Computed values

| formula | symmetry | theory | result | experimental value |
|---|---|---|---|---|
| orthorhombic strontium titanium oxide SrTiO3 | Amm2, No. 38 | PBE | softest optical mode frequency at q = 0 (negative if unstable) -45.18 cm⁻¹; mean electronic dielectric constant ε∞ 5.910; n∞ (orientational average) 2.431 | SrTiO3 (Pm-3m): refractive index = 2.409 (single crystal, at 589 nm); SrTiO3 (cubic perovskite, Pm-3m): electronic permittivity = 5.1 (single crystal, ellipsometry) |
| ReO3-type ScF3 | - | PBE | V/N 16.9 A^3/atom | volume = 16.15 Å³/atom (300 K, diffraction) |
| orthorhombic AuSbPI | Pmc21, No. 26 | PBE+D3(BJ) | formation energy per atom 0.06 eV atom⁻¹ | - |
| monoclinic palladium chromium oxide PdCrO2 | C2/m, No. 12 | r2SCAN | density of electronic states g(E) within roughly 0.4 eV on either side of the Fermi level 0.150 states/eV per atom; largest local magnetic moment (spin contribution) 2.248 μ_B | PdCrO2 (delafossite, R-3m): ordered moment = 2.2 μB (single crystal, for Cr, 2 K, single-crystal neutron diffraction) |